Calculated properties

Formula, Space group, System, lab value, Functional, V/N [Å^3/atom]
Si2GeO6, C2, -, -, DFT (PBE), 14
ZrSn₂S₃Se₃, Cm, -, -, rev-vdW-DF2, 25
Li₄NBr, P4̄3m, -, -, revPBE, 22
CsCl-type IrAl, -, -, -, r²SCAN+rVV10, 13
beta-Sn3N4, P63/m, -3% uniaxial strain along [0001], -, CHGNet 0.3.0+D3(BJ) (machine-learned potential), 17
CsCl-type ScPt, -, -, volume 17.48 Å³/atom (diffraction), DFT (PBE), 18
calcium nickel vanadium oxide CaNiV₃O₁₀, P1̄, -, -, PBE+U, 13
K4MgFe3F12, Cmmm, -, -, PBE+U, 14
MnFePtNi, Pmmm, -, -, PET-OMat-S (machine-learned potential), 13
rock-salt SiC, Fm-3m, +3.6% uniaxial strain along [111], unstrained SiC (R3m): volume 10.35 Å³/atom (diffraction), GFN1-xTB (tight binding), 9
RuCo₇ intermetallic, Amm2, +1% [010] uniaxial strain, -, DFT (PBE), 11
InAlSb2, P-4m2, +1% uniaxial strain along [100], -, DFT (PBE), 33
SnGe₂Te₃, P3m1, -, -, SevenNet-l3i5 (machine-learned potential), 30
lead gallium telluride PbGa₄Te₇, P3̄m1, -4.5% equibiaxial strain in (0001), -, PBE+D3(BJ), 26
NiFe2Co, P-6m2, -, -, PET-OMat-S (machine-learned potential), 11
Ga5AlSb6, P3m1, at 6 GPa, -, MACE-MPA-0 (machine-learned potential), 27